First-principles data

Within SevenNet-l3i5 (machine-learned potential), AlZrHf₃ScN₂ in #156 is found to have a volume of 16.7 Å³ per atom.
A neutral Hf vacancy in NbHfCN in #160 (28-atom supercell) was studied in rev-vdW-DF2, where its density of states within about 0.4 eV of the Fermi level equals 0.268 states/eV per atom.
Within DFT (LDA), the (11-20) surface of wurtzite BP in P63mc (7.9 Å film) is found to have an ionization potential of 5.81 eV.
Within revTPSS, rock salt AgCl is found to have a calculated widest gap near the Fermi level of 0.901 eV and a calculated gap between filled and empty levels of 0.901 eV. In the lab, AgCl (Fm-3m) shows a band gap of 3.3 eV (approximate).
Within DFT-PBEsol, the (010) face of SnCdCu₂O₄ in #12 (slab thickness = 6.5 Å) is found to have a mean distance to the nearest neighbour of 1.905 Å, a distance between the film's outermost nuclei of 5.142 Å and a shortest distance between two atoms of 1.807 Å.
Within DFT-PBE, the (100) face of TiSiO₄ in #65 (slab thickness = 6.3 Å) is found to have an ionization potential of 7.76 eV.
Within SevenNet-0 (machine-learned potential), NbTaLiNaO₆ in #146 is found to have a volume of 11.8 Å³ per atom.
Within HSE06@PBE, the (112̄0) face of ZnCdSSe in #160 (slab thickness = 4.1 Å) is found to have an ionization potential of 6.68 eV.
Within DFT-r2SCAN, the (100) face of PdPt₄ in #12 (slab thickness = 4.0 Å) is found to have a work function of 5.70 eV.
Within DFT-PBEsol, the (110) surface of CuZr2 in C2/m (12.0 Å film) is found to have a mean distance to the nearest neighbour of 2.621 Å, a distance between the film's outermost nuclei of 11.01 Å and a shortest distance between two atoms of 2.481 Å.
The (101̄0) face of NbTa₅N₆ in #189 (slab thickness = 9.0 Å) was studied in PET-OMat-S (machine-learned potential), where its surface energy equals 2.81 J/m².
Cd substituting for Na in NaMo3S3 in P63/m (1 in 4) was studied in revTPSS (remark: doubtful: it includes the strain energy of another functional's geometry), where its substitution energy equals 2.16 eV.
A 2D sheet of BiScSb₂Te₆ in #6 (thickness 1 layer) was studied in PBE+D3(BJ), where its mean distance to the nearest neighbour equals 2.955 Å, its height between the outermost atoms equals 7.392 Å, its lattice constant a equals 4.218 Å and its lattice constant b equals 7.370 Å.
Within DFT-PBE, TiNbSi4 in F222 is found to have an energy of formation of -0.56 eV per atom.
In2AsSb in P3m1 was studied in DFT-r2SCAN, where its lattice constant a equals 4.479 Å and its lattice constant c equals 21.99 Å.
Within DFT-PBEsol, CaMgF4 in P4/mmm (remark: doubtful: the cell and its end members may not have kept one structure) is found to have an energy of mixing from CaF2 and MgF2 in the Fm-3m structure of 40.25 meV/atom.
Within DFT-PBEsol, a neutral Zn vacancy (site 2 of 5) in Zn₅MgO₆ in #156 (36-atom supercell) (remark: doubtful: the moment doesn't fit the electron count, so bands are partly filled on this k-mesh) is found to have a net spin moment of the cell of 1.161 μB and a largest spin moment on one atom of 0.232 μB.
Within DFT-PBEsol, a C dopant on a P site (site 3 of 3) in Ga₂PAs in #5 (sublattice concentration 1/9) (remark: doubtful: it includes the strain energy of another functional's geometry) is found to have a substitution energy of 2.62 eV.
A neutral Ta vacancy (site 2 of 2) in 4Hb-TaSe₂ in #194 (supercell size: 36 atoms, chemical potential limit: Se-rich) was studied in PBE+D3(BJ), where its defect formation energy equals 1.82 eV.
Within DFT-PBEsol, the (112̄0) face of In₅P₂As₃ in #160 (slab thickness = 8.5 Å) is found to have a calculated band gap of 0.99 eV. Measurements on In5P2As3 (alloy, F-43m) find a band gap of 0.79 eV (film, 77 K, photoluminescence).
Within DFT-r2SCAN, a 2D sheet of Janus PtSSe in #156 (layer count 2) (remark: doubtful) is found to have an electron affinity of 5.49 eV.
A neutral As vacancy (site 1 of 2) in Cu₆As₂P₃Br₃ in #146 (relative to the pure elements, supercell of 28 atoms) was studied in DFT-PBEsol (remark: doubtful: it includes the strain energy of another functional's geometry), where its defect formation energy equals 0.37 eV.
PbCdTe2 in R3m was studied in r²SCAN+D3(BJ), where its energy of formation equals -0.28 eV per atom.
Within rVV10, the (0001) face of PtIr₃ in #194 (slab thickness = 6.7 Å) (remark: doubtful: it includes the strain energy of another functional's geometry) is found to have a surface energy of 1.90 J/m².
A (001)-oriented film of PbSe (thickness: approx. 9 Å) was studied in DFT-PBEsol, where its electron affinity equals 3.77 eV.
Within DFT-PBEsol, AlInO₃ in #161 is found to have a bulk modulus of 181 GPa.
An I dopant on a Te site in HgZnSeTe in #25 (x_I = 25%) was studied in DFT-PBE, where its lattice constant a equals 4.301 Å, its lattice constant b equals 4.480 Å, its lattice constant c equals 6.394 Å, its mean distance from the doped site to its 4 nearest neighbours equals 3.024 Å and its change in volume per atom equals 3.378 %.
A neutral Se vacancy in Mo₂S₂SeTe in #156 (relative to the pure elements, supercell of 24 atoms) was studied in DFT (LDA) (remark: doubtful: it includes the strain energy of another functional's geometry), where its defect formation energy equals 3.17 eV.
Within DFT-PBEsol, the (112̄0) face of PtSeTe in #156 (slab thickness = 3.9 Å) is found to have a surface energy of 0.73 J/m².
Within PBE+D3(BJ), a 2D sheet of Sb₆STe₈ in #12 (layer count 2) is found to have a mean electron mass of 0.10 electron masses.
Within DFT-r2SCAN, CdGeSe₃ in #160 is found to have a calculated band gap of 0.00 eV.
The (010) face of Ta₂O₅ in #59 (slab thickness = 19.7 Å) was studied in HSE06@PBE, where its electron affinity equals 3.94 eV. Experimentally, Ta2O5 (phase not stated) has an electron affinity of 3.2 eV.